C12H4F6 (C2/c): theory against experiment

Volume
- calculated, r²SCAN+rVV10: 10.15 Å³/atom
- measured: 10.71 Å³/atom (110 K, diffraction)